Calculated properties

Within SevenNet-l3i5 (machine-learned potential), hexagonal WSi₂ (P6₂22, #180) (remark: without LO-TO splitting) is found to have a highest Γ-point phonon frequency of 366 cm-1. When WSi2 (I4/mmm) is measured, the highest zone-centre phonon is 450 cm⁻¹ (film, Raman scattering).